Simulation summary

Lu2La2SiGeO (P4/mmm), superlattice with 2/2 periodicity
functional: GGA-PBEsol
mean atomic volume: 22 Å3/atom

Ni2BC (Amm2), superlattice with 1/1 periodicity
functional: GGA-PBEsol
mean atomic volume: 8 Å3/atom

BiRh2SbS2 (P21), superlattice with 2/2 periodicity
functional: GGA-PBEsol
mean atomic volume: 19 Å3/atom

Ga2Ru2Cr (I4/mmm)
functional: GGA-PBEsol
mean atomic volume: 13 Å3/atom

yttrium disulfide (Immm)
functional: MACE-MPA-0 (machine-learned potential)
mean atomic volume: 23 Å3/atom

rock salt mercury(II) telluride (Fm-3m)
functional: DFT-LDA
mean atomic volume: 26 Å3/atom
observed: HgTe (F-43m): volume 33.50 Å³/atom (diffraction)

Os4YLa (F-43m), superlattice with 1/1 periodicity
functional: r²SCAN
mean atomic volume: 19 Å3/atom

Zn2Mg2SSe3 (Fmm2), superlattice with 1/1 periodicity
functional: GGA-PBEsol
mean atomic volume: 23 Å3/atom

Zn3NiGd2 (Pmm2)
functional: PET-OMat-S (machine-learned potential)
mean atomic volume: 20 Å3/atom

BST 50/50 (Pmm2), superlattice with 1/1 periodicity
functional: rigid-ion Morse (force field)
remark: doubtful
mean atomic volume: 12 Å3/atom

Zn2MgCaO2S2 (P3m1), superlattice with 2/2 periodicity
functional: SevenNet-0 (machine-learned potential)
mean atomic volume: 16 Å3/atom

GaCoFe2 (F-43m)
functional: LAK
mean atomic volume: 13 Å3/atom
observed: GaCoFe2 (Fm-3m): volume 11.99 Å³/atom (diffraction)

TiNb (Pmmn)
functional: GGA-PBEsol
mean atomic volume: 17 Å3/atom

RuPd (P-3m1), superlattice with 2/2 periodicity
functional: GGA-PBEsol
mean atomic volume: 14 Å3/atom

VHfSe2S2 (P3m1), superlattice with 4/4 periodicity
functional: rVV10
mean atomic volume: 22 Å3/atom

Hf2ZrN (Cmmm)
functional: GGA-PBEsol
mean atomic volume: 17 Å3/atom

RhSr2 (Fm-3m)
functional: GGA-PBEsol
mean atomic volume: 31 Å3/atom

Li2RuIrNi2Ga2 (P-4m2), 1 + 1 superlattice
functional: r²SCAN
mean atomic volume: 12 Å3/atom

Ba2CPNIBr (Pm), 2 + 2 superlattice
functional: DFT-LDA
mean atomic volume: 30 Å3/atom

Cd2SeS (P3m1), 3 + 3 superlattice
functional: Stillinger-Weber (force field)
mean atomic volume: 26 Å3/atom

rutile-type zirconium(IV) oxide (P42/mnm)
functional: HSE
mean atomic volume: 13 Å3/atom
observed: ZrO2 (P21/c): volume 11.70 Å³/atom (diffraction)

BaKP (F-43m)
functional: AFQMC
mean atomic volume: 36 Å3/atom

wurtzite zinc monosulfide
functional: GGA-PBEsol
mean atomic volume: 19 Å3/atom
observed: volume 19.81 Å³/atom (diffraction)

MgCaPN3 (Cm), superlattice with 1/1 periodicity
functional: r²SCAN
mean atomic volume: 12 Å3/atom